Calculated properties

ordered Mg0.25Hg0.75S0.75Se0.25 (Pm, monoclinic) (under biaxial strain of -2% in the (001) plane) was studied in DFT (PBE) (remark: doubtful: the gap is so narrow that the bands may be crossed or inverted), where its calculated electronic band gap equals 0.0 eV.
Within DFT (r2SCAN), a two-dimensional (2D) nanosheet of MoW2S3Se3 (uniaxial strain εyy = +2.4%, y in-plane and ⊥ shortest lattice vector) (remark: doubtful) is found to have a valence band maximum below the vacuum level of 5.5 eV.
Al2ScYN4 (P2/m, monoclinic) was studied in DFT (LDA), where its lowest zone-center optical phonon frequency (negative if imaginary) equals 125.8 cm-1.
ordered Hf0.5Zr0.5S0.75Se1.25 (P3m1, trigonal) (under biaxial strain of +2% in the (0001) plane) was studied in DFT (LDA), where its calculated minimum vertical band gap equals 0.941 eV.
Within DFT (PBEsol), zirconium oxide (Pbcn, orthorhombic) is found to have an a of 4.859 Å, a unit-cell parameter b of 5.827 Å, a lattice constant c of 16.07 Å, a crystal density of 5.397 g cm⁻³, a mean distance to the closest neighbouring atom of 2.076 Å and a min. NN distance for Zr of 2.033 Å. When ZrO2 (monoclinic, P21/c) is measured, the density is 5.89 g/cm³ (298 K).
Al3SbAs2 (I-4m2, tetragonal) was studied in DFT (PBEsol) (remark: doubtful), where its effective mass of electrons equals 0.33 m_e.
ordered GaSn0.75Ge0.25 (I-42m, tetragonal) was studied in DFT (r2SCAN) (remark: doubtful), where its DOS near EF (about ±0.2 eV) equals 0.395 states/eV per atom.
magnesium thioaluminate (Pnma, orthorhombic) (under biaxial strain of +2.25% in the (010) plane) was studied in DFT (PBEsol), where its a equals 12.76 Å, its unit-cell parameter b equals 7.092 Å, its lattice constant c equals 6.042 Å, its crystal density equals 2.509 g cm⁻³, its mean distance to the closest neighbouring atom equals 2.333 Å and its distance from sulfur to the closest atom in its first coordination shell equals 2.249 Å. In experiments on MgAl2S4 (Pnma), a = 12.511, b = 7.22, c = 5.921 Å (diffraction, on the paper's own axes).
Within DFT (PBEsol), a sheet of BP is found to have a mean distance to the closest neighbouring atom of 1.848 Å, a thickness between the outermost atoms of 0.000 Å, an a of 3.200 Å and a mean distance d_avg of the 3 nearest atoms from the P site of 1.848 Å.
Within DFT (PBEsol), Pt10GaAlP2 (Pmmm) (-1.5% uniaxial strain along [100]) is found to have a DOS near EF (about ±0.4 eV) of 0.209 states/eV per atom, a strain-induced change in total energy of 1.663 meV atom⁻¹ and a uniaxial stress (tension positive) of -2.347 GPa.
Within PBEsol+D3, ferroelectric sodium nitrite is found to have a calculated minimum vertical band gap of 2.493 eV. In experiments on it, the optical gap is 3.14 eV (293 K).
Within PET-OMAD-S (machine-learned potential), Hf5CN4 (R-3m, rhombohedral) (under biaxial strain of -1.2% in the (0001) plane) is found to have a V/N of 11 Å³/atom.
PbSiAs2 (R3m) was studied in r2SCAN+rVV10, where its DOS near EF (about ±0.2 eV) equals 0.094 states/eV per atom.
ordered HgSe0.5Te0.5 (P3m1, trigonal) ([11-20] axis strained uniaxially by +2%) was studied in SevenNet-0 (machine-learned potential), where its V/N equals 34 Å³/atom.
Within DFT (PBEsol), gallia (Pbcn, orthorhombic) (under biaxial strain of -1.2% in the (001) plane) is found to have a strain-induced change in total energy of 3.857 meV atom⁻¹ and a mean in-plane stress σ∥ (positive = tensile) of -5.221 GPa.
SnSi4 (R3m) (+2.4% biaxial strain in the (0001) plane) was studied in DFT (PBEsol), where its a equals 4.088 Å, its lattice constant c equals 48.63 Å, its crystal density equals 3.271 g cm⁻³, its mean distance to the closest neighbouring atom equals 2.409 Å, its distance from tin to the closest atom in its first coordination shell equals 2.542 Å and its d_max from Sn to its first coordination shell equals 2.598 Å.